Simulation summary

r²SCAN+rVV10 run on Cd3Zn3Te5Se (space group Cm) finished: hole effective mass (harmonic mean over directions) = 0.463 m₀
HSE06 run on BaSrNiGa (space group R3m), at 2 gigapascals finished: density of states within about 0.2 eV of the Fermi energy = 0.868 states/eV per atom, average band velocity magnitude at E_F = 3.584 10⁵ m/s
PBEsol run on Ca2HgF6 (space group Immm) finished: low-frequency dielectric constant = 9.2
r²SCAN run on W3Ti (space group Pmm2) finished: enthalpy of formation = 0.08 eV per atom
r²SCAN run on Pd2Si (space group P4/nmm) finished: cell volume per atom = 14.6 Å³ per atom; vs expt.: Pd2Si (P-62m): volume = 13.94 Å³/atom (diffraction)
PBEsol run on scandium oxyorthosilicate (space group Cmc2_1) finished: theoretical density = 3.613 g/cm³, nearest-neighbor distance averaged over all atoms = 1.824 Å, lattice parameter along the a axis = 14.10 Å, cell parameter along the b axis = 4.987 Å, cell parameter along the c axis = 5.178 Å, ⟨d_NN⟩ (Sc site, 6-fold coordination) = 2.110 Å; vs expt.: Sc2SiO5 (C2/c): density = 3.49 g/cm³
PET-MAD-S 1.6 (machine-learned potential) run on Ti2BC (space group Amm2) finished: bulk modulus K = 211 GPa
rVV10 run on VWSe2Te2 (space group P3m1) finished: softest optical mode frequency at q = 0 (negative if unstable) = 20.42 cm^-1
PBEsol run on In2GaAl3N6 (space group P31m) (remark: without LO-TO splitting) finished: top zone-centre optical mode = 708 cm^-1
PBEsol run on ordered MgS0.6Se0.4 (space group Cm), ε_biax = +2.4% in the (001) plane finished: cell volume per atom = 24.3 Å³ per atom
MACE-MPA-0 (machine-learned potential) run on Co2Pt2IrAl (space group P4mm), lattice fixed to that of Co2Pt2NiAl finished: softest optical mode frequency at q = 0 (negative if unstable) = 80.03 cm^-1
LDA run on Sc3CuO (space group Pm-3m) finished: enthalpy of formation = -1.47 eV per atom
PBEsol run on Y2ZrNiCu2Al3 (space group Amm2) finished: bulk modulus K = 104 GPa
r²SCAN run on ordered Zr0.5Ti0.5W2 (space group F-43m) finished: density of states within about 0.2 eV of the Fermi energy = 0.400 states/eV per atom, direction-averaged ω_p = 4.564 eV, ρ_0λ averaged over transport directions = 16.15 10⁻¹⁶ Ω m²
r²SCAN run on ordered MnIn0.5Ga0.5 (space group P4/mmm), lattice fixed to that of Ti2InGa finished: nearest-neighbor distance averaged over all atoms = 2.794 Å, ⟨d_NN⟩ (Mn site, 12-fold coordination) = 2.899 Å
LAK run on Li4NI (space group R-3m) finished: electron band mass = 0.42 m₀